DFT results

## beta-N4Si3, +1% [1-100] uniaxial strain
PET-OMat-S (machine-learned potential) results
V/N: 10.7 Å^3/atom
experiment: unstrained N4Si3 (P63/m): volume = 10.39 Å³/atom (150 K, diffraction)

## MoW2Zr in P2/m, no. 10, applied [001]–[010] shear of +4.5%
SCAN results
mean density of states in a window of roughly ±0.2 eV centred on E_F: 0.777 states/eV per atom
average Fermi velocity: 4.894 10⁵ m/s

## Ga5Al3Se8 in P3m1
MACE-MPA-0+D3(BJ) (machine-learned potential) results
lowest zone-center optical phonon frequency (negative if imaginary): 14.98 cm⁻¹

## As2Ca3Hg3P in P-6, no. 174
DFT (PBE) results
ΔH_f: -0.59 eV atom⁻¹

## Bi2Ge3Te6 in R3m, no. 160
rev-vdW-DF2 results
mean density of states in a window of roughly ±0.4 eV centred on E_F: 0.193 states/eV per atom

## ordered PbGeSe1.5Te1.5 in Cm, no. 8
rVV10 results
mean density of states in a window of roughly ±0.2 eV centred on E_F: 0.596 states/eV per atom

## CuGaSSe in Cc, no. 9, under biaxial strain of -1.2% in the (100) plane
RPBE results
V/N: 22.0 Å^3/atom

## S2Se3TeZr3 in R3, no. 146
DFT (PBE) results
remark: doubtful: it includes the strain energy of another functional's geometry
ΔH_f: -1.34 eV atom⁻¹

## Pb6SSe5 in C2/m, no. 12
GFN1-xTB (tight binding) results
V/N: 25.5 Å^3/atom

## ScInN2 in Cm, -1.5% uniaxial strain along [010]
DFT (PBE) results
calculated E_g^dir: 1.379 eV

## V3AgZn8 in P4/mmm
DFT-LDA results
mean density of states in a window of roughly ±0.4 eV centred on E_F: 0.636 states/eV per atom
spin polarization around the Fermi energy: -2.33 %
maximum local spin moment: 1.372 μ_B

## Ba2O6RuTi in P4/mmm, no. 123, under biaxial strain of +1% in the (100) plane
DFT (PBE) results
V/N: 13.3 Å^3/atom

## ordered Ga2Se1.5Te1.5 in P2/m, no. 10
DFT-LDA results
mean density of states in a window of roughly ±0.2 eV centred on E_F: 0.350 states/eV per atom

## Ba2HfZrO6 in Fm-3m, at 6 GPa
rev-vdW-DF2 results
electron effective mass m*: 0.46 m0

## Bi2FeMnO6 in R3, no. 146, +2% biaxial strain parallel to (0001), zero out-of-plane strain
DFT (PBEsol) results
total magnetic moment per atom: 0.70 Bohr magnetons per atom

## Mo2NbZr in P2/m, no. 10
DFT (PBE) results
remark: doubtful
average Fermi velocity: 4.562 10⁵ m/s

## L12 MnPt3
MACE-MPA-0 (machine-learned potential) results
V/N: 15.2 Å^3/atom
experiment: volume = 14.80 Å³/atom (diffraction)

## BaO3Zr in I4/mcm, no. 140, -0.5% [001] uniaxial strain
r2SCAN meta-GGA results
remark: doubtful
m_h* (harmonic average over directions): 1.356 m0

## Ti2V2Si3Pd in Pm, -1% uniaxial strain along [001]
r2SCAN meta-GGA results
V/N: 14.5 Å^3/atom

## YSc2Ga2N5 in R3m, on the lattice of YSc2In2N5
RPBE results
electron effective mass m*: 0.50 m0

## CaS3 in Pmm2, no. 25, at p = 1 GPa
DFT (PBEsol) results
average Fermi velocity: 13.54 10⁵ m/s

## SSeSn in P-3m1, no. 164, under biaxial strain of +1% in the (0001) plane
HSE06@PBE results
calculated band gap: 1.36 eV
experiment: SSeSn (alloy, P-3m1): band gap = 1.59 eV (nanostructure, diffuse reflectance)

## CoHfNiSi2 in C2, no. 5
r2SCAN meta-GGA results
remark: doubtful: it includes the strain energy of another functional's geometry
total energy with respect to the I-4m2-ordered phase: 5.899 meV per atom

## FeCoF2Cl2 in Cmmm
DFT (PBE) results
V/N: 15.8 Å^3/atom